DFT results

r2SCAN meta-GGA run on Y₂Sc₂Se₃S in No. 6, biaxial ε∥ = -2%, (001) plane (remark: without LO-TO splitting) finished: highest phonon wavenumber at q = 0 (without LO–TO splitting) = 331 cm⁻¹
PET-OMAD-S (machine-learned potential) run on intermetallic SrMg₂Ag₄ in No. 139 (remark: without LO-TO splitting) finished: highest phonon wavenumber at q = 0 (without LO–TO splitting) = 351 cm⁻¹
DFT (PBEsol) run on Cd₅OTe₄ in No. 119 (remark: without LO-TO splitting) finished: highest phonon wavenumber at q = 0 (without LO–TO splitting) = 280 cm⁻¹
DFT (PBEsol) run on NbWPt2 in Pmmm (remark: without LO-TO splitting) finished: highest phonon wavenumber at q = 0 (without LO–TO splitting) = 228 cm⁻¹
r2SCAN meta-GGA run on Cd₄SSeTe₂ in No. 111 (remark: without LO-TO splitting) finished: highest phonon wavenumber at q = 0 (without LO–TO splitting) = 239 cm⁻¹
DFT-LDA run on cubic BAs, -3% uniaxial strain parallel to [001] (remark: without LO-TO splitting) finished: highest phonon wavenumber at q = 0 (without LO–TO splitting) = 715 cm⁻¹ [lab value: unstrained BAs (zinc blende, F-43m): highest zone-centre phonon = 697.7 cm⁻¹ (single crystal, Raman spectroscopy)]
MACE-MPA-0+D3(BJ) (machine-learned potential) run on LiInSi₂O₆ in No. 21 (remark: without LO-TO splitting) finished: highest phonon wavenumber at q = 0 (without LO–TO splitting) = 1071 cm⁻¹
HSE06 hybrid DFT run on intermetallic Ca₂Au in No. 64, +1% strain along [100], no Poisson relaxation (remark: without LO-TO splitting) finished: highest phonon wavenumber at q = 0 (without LO–TO splitting) = 171 cm⁻¹
DFT (PBEsol) run on intermetallic PdAu₂Sn₄ in No. 166, +3% strain along [0001], no Poisson relaxation (remark: without LO-TO splitting) finished: highest phonon wavenumber at q = 0 (without LO–TO splitting) = 160 cm⁻¹
r2SCAN meta-GGA run on CuScS2 in I-42d (remark: without LO-TO splitting) finished: highest phonon wavenumber at q = 0 (without LO–TO splitting) = 364 cm⁻¹
HSE06 hybrid DFT run on Mg4ZnS5 in I4/m (remark: without LO-TO splitting) finished: highest phonon wavenumber at q = 0 (without LO–TO splitting) = 298 cm⁻¹
r2SCAN meta-GGA run on hafnium zirconium ruthenium antimonide (HfZrRu₂Sb₂) in No. 115, +1.2% uniaxial strain parallel to [110] (remark: without LO-TO splitting) finished: highest phonon wavenumber at q = 0 (without LO–TO splitting) = 203 cm⁻¹
r2SCAN meta-GGA run on A15 Mo3Al in Pm-3n (remark: without LO-TO splitting) finished: highest phonon wavenumber at q = 0 (without LO–TO splitting) = 353 cm⁻¹
GFN1-xTB (tight binding) run on indium gallium aluminum phosphide (In₂Ga₃AlP₆) in No. 115 (remark: without LO-TO splitting) finished: highest phonon wavenumber at q = 0 (without LO–TO splitting) = 388 cm⁻¹
r²SCAN+D3(BJ) run on cadmium aluminum sulfide (CdAl₂S₄) in No. 166 (remark: without LO-TO splitting) finished: highest phonon wavenumber at q = 0 (without LO–TO splitting) = 593 cm⁻¹ [lab value: CdAl2S4 (I-4): highest zone-centre phonon = 447 cm⁻¹ (at room temperature, by Raman scattering, on a single crystal)]
r2SCAN meta-GGA run on Ga₂Al₅As₂Sb₅ in No. 160, +1.2% uniaxial strain parallel to [0001] (remark: without LO-TO splitting) finished: highest phonon wavenumber at q = 0 (without LO–TO splitting) = 356 cm⁻¹
HSE12s run on CuIn3N2S2 in P-4m2 (remark: without LO-TO splitting) finished: highest phonon wavenumber at q = 0 (without LO–TO splitting) = 546 cm⁻¹
HSE06 hybrid DFT run on intermetallic TaAgAl in No. 74 (remark: without LO-TO splitting) finished: highest phonon wavenumber at q = 0 (without LO–TO splitting) = 466 cm⁻¹
PET-MAD-S 1.6 (machine-learned potential) run on Ba₂Ag₂AsSb in No. 187 (remark: without LO-TO splitting) finished: highest phonon wavenumber at q = 0 (without LO–TO splitting) = 162 cm⁻¹
r2SCAN meta-GGA run on tin silicide (SnSi₇) in No. 8 (remark: without LO-TO splitting) finished: highest phonon wavenumber at q = 0 (without LO–TO splitting) = 506 cm⁻¹
DFT (PBEsol) run on intermetallic Cu₂Zn₃ in No. 166 (remark: without LO-TO splitting) finished: highest phonon wavenumber at q = 0 (without LO–TO splitting) = 207 cm⁻¹
r2SCAN meta-GGA run on FePdNi4 in F-43m (remark: without LO-TO splitting) finished: highest phonon wavenumber at q = 0 (without LO–TO splitting) = 422 cm⁻¹
r2SCAN meta-GGA run on monoclinic Cu₂SiS₃, strained +3.6% in shear between [010] and [100] (remark: without LO-TO splitting) finished: highest phonon wavenumber at q = 0 (without LO–TO splitting) = 556 cm⁻¹
optB88-vdW run on SnPtS₂Te₂ in No. 10, -2.4% uniaxial strain parallel to [100] (remark: without LO-TO splitting) finished: highest phonon wavenumber at q = 0 (without LO–TO splitting) = 286 cm⁻¹